Crystal; Symmetry; System; measured; Theory; Remark; Result
AlGaIn₂N₂P₂; P1, triclinic; -; -; DFT-PBEsol; doubtful: it relaxed to a cell whose proportions differ from the given one's by over 8%; "density of states within about 0.4 eV of the Fermi level 0.063 states/eV per atom; energy of mixing from In3AlN2P2 and Ga3AlN2P2 in the Cm structure -10.02 meV/atom"
GaNbO₄; C2/m, monoclinic; -; GaNbO4 (C2): volume 12.59 Å³/atom (diffraction); DFT-PBEsol; -; volume 12.4 Å³ per atom
trirutile-type NiO₆Ta₂; -; Cu_{Ni}, 1-in-4 replacement; -; PBEsol+U; -; "net spin moment of the cell 7 μB; largest spin moment on one atom 1.767 μB"
1T-Se₂Ti; -; Ca_{Ti}, 1-in-9 replacement; -; r2SCAN+rVV10; doubtful: the average over energy may be far from the value at the Fermi level itself, and can even change the other way; density of states within about 0.4 eV of the Fermi level 0.267 states/eV per atom
Al₃AsP₂; Cc, monoclinic; -; -; DFT-PBEsol; -; formation energy -0.53 eV per atom
NiPW; P6̄2m, hexagonal; -; -; DFT (LDA); doubtful: it includes the strain energy of another functional's geometry; formation energy -0.47 eV per atom
Ge₂HfSc₂(100) surface; P4/mbm, tetragonal; 10.7 Å thick film; -; DFT-r2SCAN; -; "mean distance to the nearest neighbour 2.701 Å; distance between the film's outermost nuclei 9.360 Å; shortest distance between two atoms 2.552 Å"
Ag₃GaSr(100) surface; I4mm, tetragonal; 7.0 Å thick film; -; DFT-HSE06; -; density of states within about 0.2 eV of the Fermi level 0.453 states/eV per atom
SeTe₂; P6₃mc, hexagonal; nanosheet, 1 layer thick; -; HSE06+D3(BJ); doubtful; ionization potential 5.95 eV
Y3Au7Ga4; P-1; Si substituting for Ga (5-fold site), 1 in 8; -; DFT-PBEsol; -; substitution energy -0.04 eV
Hf₂S₄Se₂Zr; P3̄m1, trigonal; neutral Zrᵢ, 36-atom cell, chemical potentials of the pure elements; -; DFT-r2SCAN; doubtful: it includes the strain energy of another functional's geometry; formation energy -1.66 eV
Bi₂Fe(101) surface; I4/mcm, tetragonal; 10.9 Å thick film; -; WC; -; "density of states within about 0.2 eV of the Fermi level 0.921 states/eV per atom; spin polarisation near the Fermi level -41.35 %; largest spin moment on one atom 2.686 μB"
FeSi-type AlPd; -; Na_{Pd}, 1-in-16 replacement; -; DFT (LDA); -; density of states within about 0.4 eV of the Fermi level 0.250 states/eV per atom
CHfNbSn(112̄0) surface; P3̄m1, trigonal; 6.5 Å thick film; -; SG4; -; work function 3.62 eV
La2Ir4AlSn3; P-4m2; neutral Sn vacancy (5-fold site), 30-atom cell; -; DFT-r2SCAN; -; "mean outward shift of the defect site's first shell of neighbours -0.282 Å; largest shift of a host atom 0.366 Å"
Al₃Ca₂Si₄; P2₁, monoclinic; Na_{Ca} (site 1 of 2), 1-in-8 replacement; -; DFT-PBEsol; -; "lattice constant a 5.644 Å; lattice constant b 7.896 Å; lattice constant c 7.906 Å; mean distance from the doped site to its 18 nearest neighbours 3.294 Å; change in volume per atom 0.068 %"